DFT results

optB88-vdW predicts that Pd2Fe2Cr (I4/mmm) (at 4.5 gigapascals) (remark: doubtful) has an average volume per atom of 12.7 Å³ per atom.

PBE0+SOC predicts that Ga2Ag2SeSTe2 (C2) has a calculated direct gap Eg,dir of 1.916 eV.

PET-OMAD-S (machine-learned potential) predicts that PdPt4 (R-3m) has a min. optical phonon freq. at Γ (imag. as negative) of 39.59 cm⁻¹.

MEAM (force field) gives Cu3Au-type Ni3Mn ((001) plane strained biaxially by -1.6%) a total energy per atom referenced to zero strain of 3.999 meV atom⁻¹ and an average in-plane stress (tensile positive) of -3.645 GPa.

r²SCAN gives Ga2BN2P (Imm2) (+1% uniaxial strain along [001]) a calculated energy band gap of 1.58 eV.

M06-SX gives PbTa2 (I4/mmm) ((110) plane strained biaxially by -3.6%) a density of electronic states g(E) within roughly 0.2 eV on either side of the Fermi level of 0.235 states/eV per atom and a mean Fermi velocity ⟨vF⟩ of 7.568 10⁵ m/s.

TM gives Cr3Nb (Immm) an average volume per atom of 12.9 Å³ per atom.

PBEsol predicts that LaAuO2 (R-3m) has an average volume per atom of 18.9 Å³ per atom.

r²SCAN predicts that SnCdAg2Te4 (I-42m) (remark: without LO-TO splitting) has a highest-frequency Γ mode without LO–TO splitting of 182 cm⁻¹.

PET-OMAD-S (machine-learned potential) predicts that antifluorite Na2O has an average volume per atom of 14.2 Å³ per atom. Experimentally, it has a volume of 14.25 Å³/atom (diffraction).

LDA gives Ba2GaAl7 (P-4m2) an E_f of -0.31 eV/atom.

PBEsol predicts that KLi2F3 (I4/mmm) (remark: doubtful: the cell is unstable against strain in DFT) has a C11 of 50.70 GPa, a C12 of 102.9 GPa, a C13 of 14.38 GPa, a C33 of 87.75 GPa and a C44 of 17.58 GPa.

HSE12s+SOC gives AlInLaGe2 (P3m1) (at the lattice parameters of SrInAlGe2) a calculated energy band gap of 0.00 eV.

PBEsol predicts that GaBAs2 (R3m) (at 7.5 gigapascals) has an average volume per atom of 16.8 Å³ per atom.

MACE-MPA-0 (machine-learned potential) predicts that Ti3WSi2Ge2 (Pmmm) has an E_f of -0.28 eV/atom.

PET-OMAD-S (machine-learned potential) predicts that Ga6AlP3Sb4 (R3m) has a bulk modulus B of 59 GPa.

HSE06 gives MoMg3N4 (Pmn21) an a-axis lattice constant of 6.712 Å, a b of 5.804 Å, a c-axis lattice parameter of 5.226 Å, a mass density of 3.669 g/cc and an average nearest-neighbor distance of 1.927 Å.

r2SCAN+D3(BJ) predicts that VHfSe2Te2 (P2/m) (remark: without LO-TO splitting) has a highest-frequency Γ mode without LO–TO splitting of 240 cm⁻¹.

r²SCAN predicts that Cd3Hg2S4Te (Imm2) (-3% biaxial strain in the (100) plane) has a maximum first-shell bond length around mercury of 2.767 Å and a lattice strain perpendicular to the (100) planes of 3.126 %.

HSE06 predicts that ordered Si0.75Ge0.25C (P-43m) has a calculated energy band gap of 2.46 eV.

MACE-MPA-0 (machine-learned potential) gives Nb6C2N (P312) a transverse elastic wave velocity in the polycrystal of 3.148 km s⁻¹ and a θD from elastic constants of 437.5 K.

PBEsol predicts that Ni2PtMn (P4/mmm) has an average volume per atom of 12.1 Å³ per atom.

r²SCAN gives FeB-type TiSi ((100) plane strained biaxially by +1.6%) a min. optical phonon freq. at Γ (imag. as negative) of 170.1 cm⁻¹.

mTASK gives Mg3N2 (R-3c) (at 16 gigapascals) a calculated direct gap Eg,dir of 3.438 eV. As measured, Mg3N2 (Ia-3) at ambient pressure has a band gap of 2.8 eV.